Simulation summary

1. MnFe3Ni12 [P4/mmm, tetragonal]: GGA-PBE theoretical electronic band gap 0.00 eV
2. TiNbCu3 [I4mm], +1% biaxial strain in the (001) plane: GGA-PBEsol cell volume per atom 13.7 Å³ per atom
3. MgCo6Ge6 [P6/mmm, hexagonal]: SCAN theoretical electronic band gap 0.00 eV
4. Al2SiO5 [Pnnm], +3% uniaxial strain along [001]: rigid-ion Morse (force field) cell volume per atom 10.6 Å³ per atom [experiment: unstrained Al2SiO5 (Pnnm): volume 10.70 Å³/atom (298 K, diffraction)]